According to hybrid DFT (HSE06), cubic double perovskite strontium magnesium tungstate has a computed lowest direct bandgap of 4.40 eV and a computed band gap with SOC of 4.31 eV. Experiment gives Sr2MgWO6 (I4/m) a band gap of 3.6 eV (powder, diffuse reflectance) and an optical gap of 3.6 eV (at room temperature, from the onset of optical absorption).
At the hybrid DFT (HSE06) level, CaO2 (calcium peroxide) in I4/mmm shows a computed lowest direct bandgap of 5.05 eV, a volumetric mass density of 3.26 g/cm^3 and a decomposition energy (negative if stable) of 110 meV/atom. When it is measured, the density is 3.23 g/cm³.
According to hybrid DFT (HSE06), Ba2InRuO6 in P-3m1 has a computed lowest direct bandgap of 2.66 eV.
At the hybrid DFT (HSE06) level, chalcopyrite cadmium germanium phosphide in I-42d shows a computed lowest direct bandgap of 1.68 eV, a volumetric mass density of 4.56 g/cm^3 and a decomposition energy (negative if stable) of -13 meV/atom. In the lab, it shows a band gap of 1.8 eV (0 K) and a density of 4.48 g/cm³ (chalcopyrite).
According to hybrid DFT (HSE06), Na3BiO4 in P2/c has a computed lowest direct bandgap of 2.76 eV and a computed band gap with SOC of 2.65 eV. When it is measured, the band gap is 2.61 eV (monoclinic, powder).
According to hybrid DFT (HSE06), alpha-strontium phosphate has a computed lowest direct bandgap of 7.70 eV and a computed band gap with SOC of 7.53 eV.
At the DFT (r2SCAN) level, Al2S3 in R-3c shows a computed lowest direct bandgap of 3.18 eV. When Al2S3 (α, P61) is measured, the band gap is 4.1 eV (300 K).
At the hybrid DFT (HSE06) level, CaYF5 in C2/c shows a computed lowest direct bandgap of 9.44 eV.